PBEsol gives buetschliite (K2CaC2O6) (ε_[1-100] = +4.5%, uniaxial) a hole effective mass mh* harmonically averaged over directions of 2.397 m0, a strain energy Es of 7.326 meV atom⁻¹ and a uniaxial stress σ (positive in tension) of 3.827 GPa. PBEsol predicts that PbH2GeO4 [#122] (external pressure of 6 GPa) has a hole effective mass mh* harmonically averaged over directions of 1.779 m0. PBE predicts that YAl5N6 [P3m1] (+1.5% biaxial strain in the (11-20) plane) has a hole effective mass mh* harmonically averaged over directions of 0.997 m0, a strain energy Es of 5.544 meV atom⁻¹ and a half-trace of the in-plane stress tensor (compression negative) of 5.093 GPa. SCAN predicts that Sc3In2Al3N8 [#8] ((010)-plane biaxial strain: +2.25%, cell clamped out of plane) has a hole effective mass mh* harmonically averaged over directions of 0.502 m0. r²SCAN+rVV10 predicts that Na2Cu2MoO6 [#5] (remark: doubtful) has a hole effective mass mh* harmonically averaged over directions of 5.073 m0. PBEsol predicts that BaSrZr2O6 [#38] (remark: doubtful) has a hole effective mass mh* harmonically averaged over directions of 1.296 m0. revTPSS gives Na2TaNbO6 [#123] (ε_[100] = -4.5%, uniaxial) (remark: doubtful) a hole effective mass mh* harmonically averaged over directions of 1.579 m0. vdW-DF2 gives Al2ScN3 [#156] (ε_[1-100] = +4.5%, uniaxial) (remark: doubtful) a hole effective mass mh* harmonically averaged over directions of 2.453 m0. r2SCAN gives Al4P3As [#38] a hole effective mass mh* harmonically averaged over directions of 0.357 m0. PBE gives KScHf2O6 [Pmm2] (remark: doubtful) a hole effective mass mh* harmonically averaged over directions of 2.071 m0. RPBE gives ScNbO4 [#115] a hole effective mass mh* harmonically averaged over directions of 1.283 m0. PBEsol predicts that KGaSnO4 [#173] (remark: doubtful) has a hole effective mass mh* harmonically averaged over directions of 3.293 m0. PBEsol predicts that BaHfTi2O7 [#74] has a hole effective mass mh* harmonically averaged over directions of 0.670 m0. PBE gives MgGeO3 [C2/m] (+0.75% uniaxial strain along [100]) a hole effective mass mh* harmonically averaged over directions of 3.069 m0, a strain energy Es of 0.222 meV atom⁻¹ and a uniaxial stress σ (positive in tension) of 0.809 GPa. RPBE gives Na2LiS3 [#38] (under biaxial strain of -1% in the (001) plane) a hole effective mass mh* harmonically averaged over directions of 0.921 m0. SCAN predicts that Li4PtPdF12 [#166] (remark: doubtful) has a hole effective mass mh* harmonically averaged over directions of 8.236 m0. PBEsol gives TiSiC2 [#156] (external pressure of 12 GPa) (remark: doubtful) a hole effective mass mh* harmonically averaged over directions of 1.432 m0. LDA gives InB7N8 [#35] (external pressure of 8 GPa) (remark: doubtful) a hole effective mass mh* harmonically averaged over directions of 0.705 m0. rev-vdW-DF2 gives B3N2P [Cm] a hole effective mass mh* harmonically averaged over directions of 0.405 m0, a Voigt–Reuss–Hill shear modulus of 103.7 GPa, a VRH-averaged elastic modulus E of 256.9 GPa, a Poisson's ratio (Hill) of 0.238 and a vL (polycrystal) of 10.73 km/s. RPBE gives KTlAl2F8 [#65] a hole effective mass mh* harmonically averaged over directions of 1.520 m0. AM05 predicts that Zn3CdSn2O8 [#6] (ε_[001] = -1.2%, uniaxial) has a hole effective mass mh* harmonically averaged over directions of 1.264 m0. PBEsol predicts that Na2H2BiI [#6] (remark: doubtful) has a hole effective mass mh* harmonically averaged over directions of 0.653 m0. LDA predicts that wurtzite-derived ZnSiN2 (external pressure of 15 GPa) (remark: doubtful) has a hole effective mass mh* harmonically averaged over directions of 1.093 m0. PBE gives CsInO2 [#194] a hole effective mass mh* harmonically averaged over directions of 0.857 m0. PBE predicts that GaP has a hole effective mass mh* harmonically averaged over directions of 0.191 m0, a Voigt–Reuss–Hill shear modulus of 49.08 GPa, a VRH-averaged elastic modulus E of 122.0 GPa, a C11 of 125.1 GPa, a C12 of 55.85 GPa and a C44 of 62.00 GPa. When GaP (F-43m) is measured, the hole mass is 0.67 m_e (sphalerite), the shear modulus is 55.3 GPa (isotropic average of measured elastic constants), the Young's modulus is 140 GPa, the C11 is 141.2 GPa (single crystal, 300 K), the C12 is 62.03 GPa and the C44 is 70.33 GPa (single crystal, 300 K). LDA gives IrNbS [#31] a hole effective mass mh* harmonically averaged over directions of 0.444 m0. WC predicts that cubic KPbCl3 has a hole effective mass mh* harmonically averaged over directions of 0.172 m0. PBEsol gives NaPb2O6I [#225] (remark: doubtful) a hole effective mass mh* harmonically averaged over directions of 1.826 m0. RPBE gives ZrSn3S8 [#166] a hole effective mass mh* harmonically averaged over directions of 1.120 m0. LDA predicts that γ-Ge3N4 [#227] (ε_[110] = -1%, uniaxial) (remark: doubtful) has a hole effective mass mh* harmonically averaged over directions of 0.890 m0. PBE predicts that GaN has a hole effective mass mh* harmonically averaged over directions of 0.382 m0. As measured, it has a hole mass of 0.8 m_e (wurtzite). PBEsol predicts that AuScTi2O6 [#25] has a hole effective mass mh* harmonically averaged over directions of 1.415 m0.